Computed values

compound	symmetry	case	theory	remark	result	experiment
BeCuAgSiS4	I-4	-	DFT-r2SCAN	-	electron effective mass 0.31 m_e	-
In$_{2}$TeS	No. 31	[001] axis strained uniaxially by -1%	r2SCAN+D4	-	mean electronic relative permittivity 9.520; long-wavelength refractive index (mean over directions) 3.086	-
ZrTiCo$_{2}$Cu$_{2}$In$_{2}$	No. 115	biaxial ε$_{∥}$ = +1.6%, (110) plane	DFT-r2SCAN	-	strain normal to the (110) plane -1.844 %	-
C54 TiGe$_{2}$	-	[001] axis strained uniaxially by -1%	DFT-PBEsol	-	lowest optical phonon at the zone centre (negative if imaginary) 93.26 cm⁻¹	-
SnGe$_{7}$Pb$_{4}$	No. 156	-	r2SCAN+rVV10	-	volume 29.2 Å³/atom	-
KZnSb	No. 187	-	DFT-HSE06	-	calculated band gap 1.10 eV	-
Ba2YAg5S6	C2/m	+0.5% biaxial strain in the (010) plane	DFT-PBEsol	-	volume 22.2 Å³/atom	-
BeZn$_{3}$S$_{2}$Se$_{2}$	No. 35	biaxial ε$_{∥}$ = -0.5%, (001) plane	PET-OMat-S (machine-learned potential)	-	volume 20.2 Å³/atom	-
GaNbO$_{4}$	No. 30	-	DFT-r2SCAN	-	volume 10.6 Å³/atom	GaNbO4 (C2): volume = 12.59 Å³/atom (diffraction)
Mg2CdZnTe4	P-4m2	-	DFT-PBEsol	-	elastic Debye temperature 182.7 K	-
Ag$_{2}$Al$_{2}$Se$_{3}$Te	No. 5	-	DFT-r2SCAN	-	volume 26.1 Å³/atom	-
ZnPbPAs	No. 160	-	DFT-PBEsol	-	density of states within about 0.2 eV of the Fermi level 0.096 states/eV per atom; shear modulus (Hill average) 26.04 GPa; Young's modulus (Hill average) 67.80 GPa; elastic constant C11 104.2 GPa; elastic constant C12 40.66 GPa; elastic constant C13 28.83 GPa	-
HfPtZn$_{2}$	No. 225	-	SOGGA	-	volume 14.9 Å³/atom	-
Ga$_{3}$BN$_{2}$P$_{2}$	No. 115	-	PET-OMAD-S (machine-learned potential)	-	volume 13.3 Å³/atom	-
Ni$_{2}$SiO$_{4}$ spinel	-	biaxial ε$_{∥}$ = -1.5%, (111) plane	DFT-HSE06	-	largest spin moment on one atom 1.738 μB; energy relative to the unstrained cell 5.289 meV/atom; mean in-plane stress, positive in tension -6.156 GPa	unstrained Ni2SiO4 (Pnma): ordered moment = 2.03 μB (for Ni, 2 K, neutron powder diffraction)
RbClF2	C2/m	on the lattice of CsClF2	DFT-PBEsol	without LO-TO splitting	highest zone-center phonon 445 cm-1	-
CuAgS4O10	P-1	-	r2SCAN+D3(BJ)	doubtful: it relaxed to a cell whose proportions differ from the given one's by over 8%; without LO-TO splitting	highest zone-center phonon 1128 cm-1	-
Ta$_{8}$ZrNb	No. 2	-	BEEF-vdW	-	density of states within about 0.4 eV of the Fermi level 1.453 states/eV per atom; energy of mixing from Ta4Nb and Ta4Zr in the I4/m structure 13.25 meV/atom	-
Ge$_{2}$MgS$_{2}$Te	No. 156	-	DFT-r2SCAN	-	lowest optical phonon at the zone centre (negative if imaginary) 51.95 cm⁻¹	-
WIr$_{3}$O$_{8}$	No. 148	-	TPSS	-	calculated band gap 0.00 eV	-
Cs$_{2}$PdPt$_{2}$Se$_{4}$	No. 69	-	DFT-PBEsol	doubtful	mean electronic relative permittivity 7.388; long-wavelength refractive index (mean over directions) 2.718	-
CsBaN$_{3}$O$_{6}$	No. 146	-	r2SCAN0+SOC	-	calculated smallest direct gap 5.517 eV	-
c-BN	-	-	DFT-PBEsol	-	static dielectric constant 6.9	static permittivity = 7.1 (zincblende)
LiNbO3-type ZnTiO$_{3}$	-	-	DFT-r2SCAN	without LO-TO splitting	highest zone-center phonon 783 cm-1	-
Rb$_{2}$ZrCl$_{2}$Br$_{4}$	No. 12	-	HISS	-	calculated smallest direct gap 4.552 eV	-
MgHg$_{2}$ZnTe$_{4}$	No. 160	-	PET-OMAD-S (machine-learned potential)	without LO-TO splitting	highest zone-center phonon 259 cm-1	-
B$_{3}$As$_{2}$Sb	No. 44	-	PET-OMat-S (machine-learned potential)	-	volume 15.4 Å³/atom	-
Lu$_{2}$PdAg	No. 123	-	DFT-PBEsol	-	bulk modulus 95 GPa	-
HfNi$_{2}$Cu	No. 119	-	DFT-HSE06	-	density of states within about 0.2 eV of the Fermi level 0.205 states/eV per atom; mean Fermi velocity 7.826 10⁵ m/s	-
ScAsS$_{3}$	No. 161	-	r2SCAN+D3(BJ)-ATM	-	mean electronic relative permittivity 6.775; long-wavelength refractive index (mean over directions) 2.603	-
AgInGeS4	I-4	-	DFT-r2SCAN	-	volume 24.8 Å³/atom	-
cubic spinel CdIn$_{2}$O$_{4}$	-	biaxial ε$_{∥}$ = -1.2%, (111) plane	MACE-MPA-0 (machine-learned potential)	-	volume 14.3 Å³/atom	unstrained CdIn2O4 (Fd-3m): volume = 13.75 Å³/atom (diffraction)